* HoNiGe3 (Cmmm): r2SCAN meta-GGA shear modulus 67 GPa, Young's modulus E 166 GPa
* Cl6CrSc (P-31c, #163): r2SCAN+U+rVV10 (remark: the magnetic order is undecided) total magnetic moment per atom 0.00 μB per atom
* As3In4P (P-43m, #215): HSE06 hybrid DFT calculated bandgap energy 0.66 eV
* Ba2In2O5 (Ima2): G0W0 with the Bethe-Salpeter equation (from r2SCAN) calculated optical bandgap at the G0W0/BSE level 2.47 eV, lowest direct exciton energy (G0W0+BSE) 2.47 eV, calculated E_b of the optical-gap exciton 0.20 eV; vs experiment: optical gap 2.94 eV (at an unstated temperature, by diffuse reflectance spectroscopy, on a polycrystal)
* B2O6ScY (R-3, #148): HSE06 hybrid DFT calculated direct gap E_g^dir 6.61 eV, calculated electronic band gap E_g with SOC included 6.61 eV
* Hf3C2O (Immm), (011) surface: r2SCAN meta-GGA work function φ 3.19 eV
* Ba2ZnO3 (C2/c): r2SCAN meta-GGA phonon thermal conductivity κ_ph in the direction where it is highest, from the Boltzmann equation with r2SCAN at room temperature 2.19 W/m·K
* Bi2ZnZr6 (P-62m, #189): linear response in r2SCAN electron-phonon interaction constant λ 0.21
* CeI2Te2 (C2/m, #12): r2SCAN+rVV10 bulk modulus B_0 9 GPa
* CaGaGe (P63/mmc, #194): DFT (PBEsol) bulk modulus B_0 53 GPa
* spinel CoCr2O4 (Fd-3m, #227): r2SCANh formation energy -2.28 eV/atom; vs experiment: formation enthalpy -1430 kJ/mol, or -2.12 eV/atom (298 K, thermochemical tables)
* Cd4OS3(1 0 0) (Pmn21, #31): r2SCAN meta-GGA E_surf 0.49 J/m^2
* GaNi6Si(1 1 1) (Fm-3m, #225): r2SCAN meta-GGA E_surf 1.93 J/m^2
* GeLi2Te3 (Cmc21, #36): r2SCAN+rVV10 shear modulus 9 GPa, Young's modulus E 24 GPa
* ilmenite BiNaO3: HSE06+D3 formation energy -1.18 eV/atom
* O12WY6 (R-3, #148): r2SCAN+rVV10 bulk modulus B_0 160 GPa
* Ca3CdO4 (Pm-3m): r2SCAN meta-GGA bulk modulus B_0 123 GPa
* O6ScY3 (Ia-3, #206), temperature: 600: r2SCAN meta-GGA phonon thermal conductivity along the c axis at 600 K from r2SCAN Boltzmann transport calculations 4.49 W/m·K
* MgNi4O8 (R-3m, #166): r2SCAN+U maximum on-site magnetic moment 1.70 μB, magnetization 0.00 T, FM stabilisation energy against the most favourable competing order -5 meV per magnetic atom
* GeSi7 (P-43m, #215): r2SCAN meta-GGA density 2.73 g/cm³, formation energy with respect to competing phases 4 meV/atom, energy of cohesion 4.57 eV/atom
* Ga3NdZn(1 1 2) (I-4m2, #119): r2SCAN meta-GGA work function φ 4.11 eV
* MgZrO3 (R-3), temperature: 900, bands: hse06, carriers: holes, doping: 19: strained cells' stresses (r2SCAN) longitudinal modulus C_L as entered in AMSET 258 GPa
* perovskite HoO3Sc: HSE06 hybrid DFT (remark: 4f levels left out) calculated direct gap E_g^dir 6.40 eV, calculated electronic band gap E_g with SOC included 6.39 eV; vs experiment: HoO3Sc (Pnma): band gap 5.95 eV (film, ellipsometry)
* YInSe3 (Pnma): r2SCAN+rVV10 cell volume per atom 23.9 Å3/atom